Simulation summary

Formula, Symmetry, System, experiment, Method, Result
monoclinic As3IZn2, C2/c, -0.75% uniaxial strain along [010], -, PBE, lattice constant a 8.103 Å; lattice constant b 9.301 Å; lattice constant c 7.825 Å; density 5.516 g/cm³; mean distance to the nearest neighbour 2.533 Å; shortest distance from As to its first shell of neighbours 2.453 Å
monoclinic Hf2Se5TeZr, Cm, -1.5% biaxial strain in the (100) plane, -, PBE+D3(BJ), lattice constant a 14.13 Å; lattice constant b 3.688 Å; lattice constant c 8.851 Å; density 7.251 g/cm³; mean distance to the nearest neighbour 2.672 Å; shortest distance from Se to its first shell of neighbours 2.628 Å
cubic Ni3Si, Pm-3m, -, "a = 3.507 Å (Cu3Au type), density = 7.857 g/cm³ (X-ray)", PBE, lattice constant a 3.506 Å; density 7.865 g/cm³; mean distance to the nearest neighbour 2.479 Å
monoclinic Al4CuRu, P21/m, -, -, PBEsol, lattice constant a 4.119 Å; lattice constant b 5.613 Å; lattice constant c 8.272 Å; density 4.741 g/cm³; mean distance to the nearest neighbour 2.480 Å; β of the conventional cell 93.46 °
Al2NP, R3m, -, -, r2SCAN, lattice constant a 3.458 Å; lattice constant c 17.35 Å; density 2.743 g/cm³; mean distance to the nearest neighbour 2.025 Å
rhombohedral GeTe, -, -1.5% biaxial strain in the (0001) plane, "unstrained GeTe (R3m): a = 4.173, c = 10.691 Å (300 K, diffraction), density = 6.19 g/cm³ (298 K)", PBEsol, lattice constant a 4.101 Å; lattice constant c 10.63 Å; density 6.443 g/cm³; mean distance to the nearest neighbour 2.809 Å; shortest distance from Ge to its first shell of neighbours 2.809 Å; longest distance from Ge to its first shell of neighbours 3.121 Å
trigonal GaGe2ScTe5, P3m1, +1% biaxial strain in the (0001) plane, -, rVV10, lattice constant a 4.218 Å; lattice constant c 17.33 Å; density 5.585 g/cm³; mean distance to the nearest neighbour 2.882 Å; shortest distance from Sc to its first shell of neighbours 2.923 Å; longest distance from Sc to its first shell of neighbours 2.995 Å
monoclinic Mo2Te8VW, Pm, -, -, PBE+D3(BJ), lattice constant a 6.313 Å; lattice constant b 3.461 Å; lattice constant c 13.04 Å; density 8.457 g/cm³; mean distance to the nearest neighbour 2.709 Å; β of the conventional cell 94.09 °